Computed values

Formula	Symmetry	System	Functional	Result	experiment
AgPdZn	I4mm, No. 107	-	PBEsol	enthalpy of formation -0.28 eV/atom	-
C4Nb2TaV	P3m1, No. 156	in the TaNb2SiC4 lattice	PET-OMat-S (machine-learned potential)	frequency of the lowest Γ-point optical mode (negative values denote imaginary frequencies) 57.05 cm-1	-
Al3GaSb2Bi2	Fmm2	-2% uniaxial strain along [010]	HSE06	longest Al bond length in the first coordination shell 2.731 Å; average transverse strain 0.474 %	-
AlAs2Ga2P	Cm, No. 8	-	r2SCAN	enthalpy of formation -0.54 eV/atom	-
AuGeSc	F-43m, No. 216	ε_[111] = -1.6%, uniaxial	LDA	volume per atom 19.2 Å3/atom	unstrained AuGeSc (P63mc): volume 18.34 Å³/atom (diffraction)
GeMnZn	I4/mmm, No. 139	-	MACE-MPA-0 (machine-learned potential)	highest Γ-point phonon frequency of the simulation cell 214.5 cm-1	-
F6HgNi	R-3, No. 148	-	B3LYP+SOC	calculated min. direct gap 3.501 eV	-
Laves phase Bi2Cs	Fd-3m, No. 227	-	PBEsol	enthalpy of formation -0.33 eV/atom	-